Calculated properties

Within PBEsol, Ni2Si (I4/mmm) (on the lattice of Pt2Si) is found to have a net magnetic moment μ of 0.00 μB per atom.

Within PBE, trigonal BAlN₂ (P3m1, no. 156) is found to have a V/N of 8.3 A^3/atom.

Within PET-MAD-S 1.6 (machine-learned potential), zinc-blende GaSb (F-43m) is found to have a V/N of 28.9 A^3/atom.

Within PBEsol on HSE06 bands + SOC, zinc-blende BP (F-43m) (+1.5% uniaxial strain along [111]) is found to have a mean mobility of electrons over crystal directions at 300 K of 1145 cm² V⁻¹ s⁻¹, an electron mobility along the stress direction at 300 K of 1309 cm² V⁻¹ s⁻¹, an average electron mobility perpendicular to the stress at 300 K of 1063 cm² V⁻¹ s⁻¹, a directionally averaged hole mobility at 300 K of 1573 cm² V⁻¹ s⁻¹, a longitudinal hole mobility μh (along the stress, T = 300 K) of 738.1 cm² V⁻¹ s⁻¹ and an average μh normal to the stress axis at 300 K of 1990 cm² V⁻¹ s⁻¹. Measurements on unstrained BP (sphalerite, low-temperature, F-43m) find a hole mobility of 70 cm²/(V s) (298 K). Measurements on unstrained BP (zincblende, F-43m) find an electron mobility of 40 cm²/(V s) (300 K, approximate).

tetragonal KRbH₂ (P4/mmm, no. 123) was studied in PBE, where its B0 equals 12 GPa.

Mg2Si (Fm-3m) (+3% uniaxial strain along [001]) was studied in WC, where its V/N equals 22.0 A^3/atom. Experiment gives unstrained Mg2Si (Fm-3m) a volume of 21.22 Å³/atom (diffraction).

cubic AlAgLi₂ (F4̄3m, no. 216) was studied in LDA (remark: without LO-TO splitting), where its highest-frequency Γ mode without LO–TO splitting equals 415 cm⁻¹.

Within GW (G0W0@PBE), rhombohedral BaGeF₆ (barium fluorogermanate) (R3̄m, no. 166) is found to have a computed Eg^dir of 10.15 eV.

cubic RbCs₃Br₄ (Pm3̄m, no. 221) was studied in PBEsol, where its V/N equals 45.1 A^3/atom.

Within HSE06@PBE, BeCdSSe (P3m1) (-3.6% biaxial strain in the (0001) plane, other dimensions held) is found to have a computed band gap of 1.68 eV.

D022 vanadium trialuminide (I4/mmm, no. 139) (6 GPa) was studied in LDA, where its average Fermi velocity equals 2.221 10⁵ m/s.

Within vdW-DF, NaNCO (R3m) (-1% biaxial strain in the (11-20) plane) is found to have a V/N of 14.7 A^3/atom. Experiment gives unstrained NaNCO (R3m) a volume of 13.93 Å³/atom (diffraction).

LiPtAl2 (Fm-3m) (on the lattice of LiPtGa2) was studied in PET-OMAD-S (machine-learned potential), where its lowest zone-center optical phonon frequency (negative if imaginary) equals 179.8 cm⁻¹.

Within r2SCAN, ZrRuN (P4/nmm) is found to have an electronic density of states near the Fermi level (within about 0.2 eV) of 0.621 states/eV per atom, a spin polarisation in the vicinity of the Fermi level of -4.53 % and a maximum site-projected spin moment of 0.512 Bohr magnetons.

RuIrAgTi (P3m1) was studied in PET-MAD-S 1.6 (machine-learned potential), where its lowest zone-center optical phonon frequency (negative if imaginary) equals 29.81 cm⁻¹.

TaO (Pm-3m) was studied in PET-OMAD-S (machine-learned potential), where its B0 equals 269 GPa.

Within PBE0@PBE, trigonal Zn₂STe (P3m1, no. 156) (2 GPa) is found to have a computed band gap of 1.88 eV. When ZnS0.5Te0.5 (alloy) at ambient pressure is measured, the band gap is 2.36 eV.

Within PBEsol, trigonal CuRu₂ (P3̄m1, no. 164) is found to have a ρ_calc of 11.35 g/cm3, an average nearest-neighbor distance of 2.594 Å, a lattice parameter a of 2.651 Å, a cell length c of 6.387 Å and a ⟨dNN⟩ (Cu site, 12-fold coordination) of 2.651 Å.

Within EAM (force field), tetragonal Cu₂AgPt (I4̄m2, no. 119) is found to have a B0 of 139 GPa.

Within PBEsol, tetragonal AlGaScN₃ (I4mm, no. 107) (+4.5% [110]/[001] shear strain) is found to have a harmonic average of the effective mass of holes over crystal directions of 0.331 m0, an E(ε) − E(0) of 12.05 meV atom⁻¹ and a σ_shear of 8.782 GPa.

zinc blende boron nitride was studied in HSE06@PBE, where its computed band gap equals 5.86 eV. In the lab, BN (F-43m) shows a band gap of 6.5 eV (cubic).

tetragonal GaInSb₂ (P4/mmm, no. 123) was studied in PBE, where its lowest zone-center optical phonon frequency (negative if imaginary) equals -108.7 cm⁻¹.

NiAs-type titanium monoarsenide (P6₃/mmc, no. 194) was studied in LDA, where its V/N equals 16.7 A^3/atom.

trigonal Al₃AsSb₂ (P3m1, no. 156) (uniaxial [0001] strain of +1.5%) was studied in HSE06@PBE, where its computed band gap equals 1.02 eV.